DFT results

formula & space group & case & functional & remark & work function [eV] & measured \\
\hline
NbW2S6 & - & Bi substituting for S (next to 1 Nb and 2 W) in a sheet, 1 in 30 & optB88-vdW & doubtful & 5.79 & - \\
Lu (lutetium) & P63/mmc, no. 194 & (11-20) surface, thickness t = 10.4 Å & PBEsol & - & 3.15 & Lu (P63/mmc): work function 3.3 eV (experimental value quoted from Michaelson's 1977 compilation) \\
Pb4 Pt1(101) surface & P4/nbm, no. 125 & thickness t = 8.9 Å & r2SCAN+SOC & - & 3.89 & - \\
NiSi (nickel monosilicide) & Pmmn, no. 59 & (010) surface, thickness t = 11.4 Å & BLYP & - & 4.25 & NiSi (Pnma): work function 4.84 eV (approximate value) \\